First-principles data

Calculations on half-Heusler YNiBi with HSE06 yield a computed band gap of 0.3 eV.

Calculations on hexagonal CdSe with LDA yield a bulk modulus of 58 GPa. In the lab, CdSe (P63mc) shows a bulk modulus of 53 GPa.

With EAM (force field), we obtain for TiTaFe2 in Fm-3m a longitudinal speed of sound in a polycrystal of 4.854 km/s, a transverse speed of sound in a polycrystal of 2.342 km/s and an elastic Debye temperature of 326.8 K.

With PET-OMat-S (machine-learned potential), we obtain for Ga2Al3As5 in R3m (-3% biaxial strain in the (10-10) plane) a volume of 23 Å³ per atom.

With PBE, we obtain for Pb2FeNbO6 in P4/mmm (+1% biaxial strain in the (100) plane) a lattice constant c of 8.285 Å, a density of 8.281 g/cm³, a mean distance to the nearest neighbour of 2.132 Å, a shortest distance from Pb to its first shell of neighbours of 2.683 Å, a longest distance from Pb to its first shell of neighbours of 3.081 Å and a strain normal to the (100) plane of -0.667 %. As measured, unstrained PbNb0.5Fe0.5O3 (alloy, rhombohedral perovskite, R3m) has a density of 8.47 g/cm³ (ceramic, 298 K, X-ray density, X-ray diffraction).

With rVV10, we obtain for NbMoTe4 in P21/m a volume of 27 Å³ per atom.

Calculations on Sc3BiO6 in R-3 (R3-ordered, unlike-pair fraction 12%) with PBE (remark: doubtful: it includes the strain energy of another functional's geometry) yield an energy relative to the R3 order with 50% unlike pairs of 19.73 meV/atom.

Calculations on InSc2N3 in I4/mmm with PBEsol yield a formation energy of -1.3 eV per atom.

Calculations on Mg3Zn2CdSe6 in P31m with MACE-MPA-0 (machine-learned potential) yield a volume of 27 Å³ per atom.

Calculations on CaBSnN in P4/nmm with PBEsol yield a formation energy of -0.4 eV per atom.

With MS2, we obtain for InGaAs2 in P3m1 a volume of 26 Å³ per atom.

Calculations on Zn4Te3Se in P-43m with revTPSS yield a hole mass (harmonic mean over directions) of 0.211 m_e.

Calculations on corundum-type Ga2O3 with PBE yield a computed smallest direct gap of 3.018 eV. Measurements on it find a smallest direct gap of 5.3 eV (α (corundum)).

Calculations on monoclinic AlNbO4 (strained +5.4% in shear between [001] and [010]) with MACE-MPA-0 (machine-learned potential) yield an energy relative to the unstrained cell of 7.929 meV/atom and a shear stress of 3.839 GPa.

With GW (G0W0 from PBE), we obtain for cubic LaAlO3 in Pm-3m a computed smallest direct gap of 4.927 eV. When LaAlO3 (perovskite, R-3c) is measured, the band gap is 5.6 eV.

Calculations on ScInN2 in P4/mmm with PBE yield a volume of 12 Å³ per atom.

Calculations on MoRu in P4/mmm with PBEsol yield a density of states within about 0.2 eV of the Fermi level of 1.056 states/eV per atom and a mean Fermi velocity of 6.045 10⁵ m/s.

Calculations on CuCoPtNi in Pmmm with TPSS yield a density of states within about 0.2 eV of the Fermi level of 0.898 states/eV per atom, a spin polarisation near the Fermi level of -63.40 % and a largest spin moment on one atom of 2.027 μB.

Calculations on Hf6CN5 in P-3m1 (+1% strain along [1-100], no Poisson relaxation) with LDA yield a density of states within about 0.4 eV of the Fermi level of 0.279 states/eV per atom.

With PBEsol, we obtain for Al in Fm-3m a volume of 16 Å³ per atom. Measurements on it find a volume of 16.41 Å³/atom (diffraction).

Calculations on Mg5CdO6 in Cm with r²SCAN (remark: doubtful: it includes the strain energy of another functional's geometry) yield a formation energy of -2.6 eV per atom.

Calculations on Ag2InGaTe4 in Ama2 (+1% biaxial strain in the (001) plane) with PBE yield a volume of 34 Å³ per atom.

Calculations on 3R-CuInO2 with GW (G0W0 from PBE) yield a computed band gap of 1.5 eV.

Calculations on Li4Mn3O6F in C2/m with PBE+U yield a formation energy of -2.3 eV per atom.

With PBE, we obtain for Ag2In in P63/mmc a density of 9.258 g/cm³, a mean distance to the nearest neighbour of 2.837 Å, a lattice constant a of 4.836 Å, a lattice constant c of 5.856 Å and a mean distance from the Ag site to its first shell of neighbours of 3.073 Å.

Calculations on Bi2MnFeO6 in P4/mmm with PBE yield a density of 8.909 g/cm³, a mean distance to the nearest neighbour of 2.090 Å, a lattice constant a of 3.860 Å, a lattice constant c of 7.815 Å and a mean distance from the Bi site to its 12 nearest neighbours of 2.741 Å.

Calculations on a nanosheet of W2SSe3 (uniaxially strained in-plane by +3%, normal to a shortest lattice vector, remaining dimensions unchanged) with r²SCAN yield an energy relative to the unstrained cell of 10.81 meV/atom and a uniaxial stress, positive in tension of 3.666 N/m.

Calculations on GaAlP2 in Pmc21 with PET-OMat-S (machine-learned potential) yield a volume of 21 Å³ per atom.

Calculations on trigonal Te in P3221 (uniaxial [0001] strain of +2.4%) with PBE+D3(BJ) yield a lattice constant a of 4.266 Å, a lattice constant c of 6.116 Å, a density of 6.594 g/cm³, a mean distance to the nearest neighbour of 2.922 Å, a shortest distance from Te to its first shell of neighbours of 2.922 Å and a longest distance from Te to its first shell of neighbours of 2.922 Å. Measurements on unstrained Te (trigonal (A8), P3121) find a = 4.457, c = 5.927 Å. Measurements on unstrained Te (trigonal, P3121) find a density of 6.2 g/cm³ (298 K).

Calculations on LiCaN in Pnma with PBEsol yield a computed band gap of 1.5 eV.

With PBE, we obtain for MnCoNi6 in P4/mmm (under biaxial strain of +3% in the (001) plane) a density of states within about 0.2 eV of the Fermi level of 1.195 states/eV per atom, a spin polarisation near the Fermi level of -67.58 %, a largest spin moment on one atom of 3.361 μB, an energy relative to the unstrained cell of 14.23 meV/atom and a mean in-plane stress, positive in tension of 6.290 GPa.

With PBEsol, we obtain for LaPd2Al3 in P6/mmm a volume of 18 Å³ per atom. Measurements on it find a volume of 18.51 Å³/atom (diffraction).